DFT results

rock-salt TiN [Fm-3m], -3.6% uniaxial strain along [111], other dimensions held by SevenNet-0 (machine-learned potential) → energy relative to the unstrained cell 16.92 meV/atom, uniaxial stress, positive in tension -16.06 GPa
ReSSe [P-3m1], fixed NbSSe cell by PW91 → density of states within about 0.2 eV of the Fermi level 1.081 states/eV per atom
Ni3AgCuIn [P-6m2], at 5 GPa by GGA-PBEsol → change in volume -2.917 %
wurtzite aluminum nitride [P6_3mc], fixed GaN cell by GGA-PBEsol → bulk modulus 144 GPa [experiment: unstrained AlN (wurtzite, P63mc): bulk modulus 202 GPa]
WTaTe4 [P-6m2], (0001) biaxial strain, ε = +1.5% by rev-vdW-DF2 → density of states within about 0.2 eV of the Fermi level 0.523 states/eV per atom, energy relative to the unstrained cell 4.923 meV/atom, mean in-plane stress, positive in tension 2.028 GPa
ZrMoSe2Te2, atomically thin sheet by GGA-PBE → theoretical band gap 0.00 eV
NbC [F-43m] by GGA-PBE → volume 14.2 Å³/atom [experiment: NbC (Fm-3m): volume 11.16 Å³/atom (diffraction)]
LiH (lithium hydride) [Fm-3m], uniaxial [110] strain of +1.5% by DFT-LDA (remark: without LO-TO splitting) → highest zone-center phonon 686 cm-1 [experiment: unstrained LiH (Fm-3m): highest zone-centre phonon 590.4 cm⁻¹ (zone-centre TO phonon)]
MoNbAl4 [P2] by PET-MAD-S 1.6 (machine-learned potential) → volume 15.9 Å³/atom
Ba4MgZr5O15 [Cmmm] by r2SCAN0 → theoretical smallest direct gap 5.687 eV
ordered MoS0.25Se1.75 [P3m1], (0001) biaxial strain, ε = -1.2% by DFT-LDA → theoretical smallest direct gap 1.135 eV
Cs4Au6S5 [P31m], +4.5% biaxial strain in the (0001) plane by r²SCAN → hole mass (harmonic mean over directions) 2.388 m_e
CsTiICl2 [P4/mmm], uniaxial [100] strain of -0.75% by GGA-PBEsol → density of states within about 0.2 eV of the Fermi level 0.747 states/eV per atom, spin polarisation near the Fermi level 100 %, largest spin moment on one atom 1.555 μB, energy relative to the unstrained cell 0.119 meV/atom, uniaxial stress, positive in tension -0.199 GPa
ordered Sn0.125Si0.875 [P-43m], (001) biaxial strain, ε = +0.5% by optB88-vdW → theoretical band gap 0.41 eV
CsPtCoF6 [Imma] by PBE+U → volume 17.6 Å³/atom
CaNi2 [Fd-3m], on the lattice of CaPd2 by r²SCAN → magnetic moment 0.20 μB/atom
RuO4 (ruthenium(VIII) oxide) [C2/c], at p = 2 GPa by PET-OMat-S+D3(BJ) (machine-learned potential) → volume 14.1 Å³/atom
Pb2CGe [Cm] by r²SCAN → formation energy 0.90 eV/atom
NbWMo2S8 [P3m1], (0001) biaxial strain, ε = -1% by PBE+D3(BJ) → strain normal to the (0001) plane 0.300 %
WS3 (tungsten trisulphide) [Pm-3m] by TPSS → density of states within about 0.2 eV of the Fermi level 0.644 states/eV per atom, mean Fermi velocity 5.201 10⁵ m/s, shear modulus (Hill average) 42.52 GPa, Young's modulus (Hill average) 111.7 GPa, elastic constant C11 225.2 GPa, elastic constant C12 37.37 GPa
HInO2 [Pmn21], -2.4% biaxial strain in the (001) plane by GGA-PBE → lowest optical phonon at the zone centre (negative if imaginary) 100.5 cm⁻¹, mean electronic relative permittivity 4.223, long-wavelength refractive index (mean over directions) 2.055
Ba2ScNbO6 [Pmm2], +2.4% biaxial strain in the (010) plane by GGA-PBEsol → theoretical band gap 1.45 eV
Li2HSeCl [Imma] by MACE-MPA-0 (machine-learned potential) → formation energy -1.10 eV/atom
sarcopside-type Ni3P2O8 [P21/c], at 9 GPa by r²SCAN → largest spin moment on one atom 1.649 μB
Cu2SbBr [P3m1] by DFT-LDA → volume 22.5 Å³/atom
HfZr2N3 [C2/c] by GGA-PBE (remark: doubtful: it includes the strain energy of another functional's geometry) → energy relative to the Immm order 0.025 meV/atom
MnSe (manganese(II) selenide) [R-3m], (0001) biaxial strain, ε = +1% by GGA-PBE → largest spin moment on one atom 4.069 μB, energy relative to the unstrained cell 1.051 meV/atom, mean in-plane stress, positive in tension 1.127 GPa
Zn2GeTe3 [P3m1] by HSE06@PBE → theoretical band gap 1.26 eV
BaCr4O9 [P-6c2] by r²SCAN → magnetic moment 0.57 μB/atom
rock salt silver(I) chloride, (110) biaxial strain, ε = -1.5% by MACE-MPA-0 (machine-learned potential) → volume 22.1 Å³/atom [experiment: unstrained AgCl (Fm-3m): volume 21.33 Å³/atom (diffraction)]
TiMo7 [P2/m] by SevenNet-0 (machine-learned potential) → volume 15.9 Å³/atom
CdZnSiO4 [Imma] by GGA-PBEsol → density 5.966 g/cm³, mean distance to the nearest neighbour 1.812 Å, lattice constant a 5.897 Å, lattice constant b 6.091 Å, lattice constant c 8.366 Å, mean distance from the Si site to its 4 nearest neighbours 1.668 Å